Simulation summary

trigonal CdZrCSe [P3m1, trigonal] was studied in LDA, where its atomic volume equals 21 Å^3/atom.
In the lab, unstrained Na5H7Se4O18 (P-1) shows a volume of 11.94 Å³/atom (diffraction). triclinic Na₅H₇Se₄O₁₈ [P1̄, triclinic] ((010) biaxial strain, ε = +2.4%) was studied in PET-OMat-S+D3(BJ) (machine-learned potential), where its atomic volume equals 12 Å^3/atom.
tetragonal tin lead germanide SnPb₅Ge₆ [P4̄m2, tetragonal] was studied in PBE, where its atomic volume equals 33 Å^3/atom.
Within BLYP, trigonal indium gallium aluminum antimonide InGaAlSb₃ [P3m1, trigonal] is found to have an atomic volume of 35 Å^3/atom.